## InGaN$_{2}$ [P3m1]
HSE06@PBE results
calculated lowest direct bandgap: 1.323 eV
experiment: In0.5Ga0.5N (alloy, wurtzite, P63mc): band gap = 1.75 eV (film, 295 K, optical absorption)

## β-pyrochlore CsOs$_{2}$O$_{6}$
revTPSS results
calculated energy band gap: 0.00 eV
experiment: band gap = 0 eV (β-pyrochlore, a metal, no gap)

## CuInPCl [I212121], +1% biaxial strain in the (001) plane
PBEsol results
volume per atom: 22.8 Å3/atom

## Zn$_{3}$SSe$_{2}$ [P3m1]
PBEsol results
calculated energy band gap: 1.33 eV

## HfPtSe$_{2}$Te$_{2}$, sheet, +1.5% biaxial strain in its plane
LDA results
remark: doubtful: the gap is so narrow that the bands may be inverted
conduction-band effective mass: 0.47 mₑ

## PbVGe$_{2}$ [P4/mmm]
PBEsol results
ρ: 7.282 g cm⁻³
mean nearest-neighbor separation: 2.597 Å
a-axis lattice constant: 4.848 Å
length of lattice vector c: 3.914 Å
average of the 4 shortest interatomic distances from the V site: 2.424 Å

## D022 VNi$_{3}$
SevenNet-l3i5 (machine-learned potential) results
E$_{f}$: -0.26 eV per atom

## Na$_{2}$AlGaSe$_{2}$Te$_{2}$, sheet
PBE+D3(BJ) results
electron work function: 3.79 eV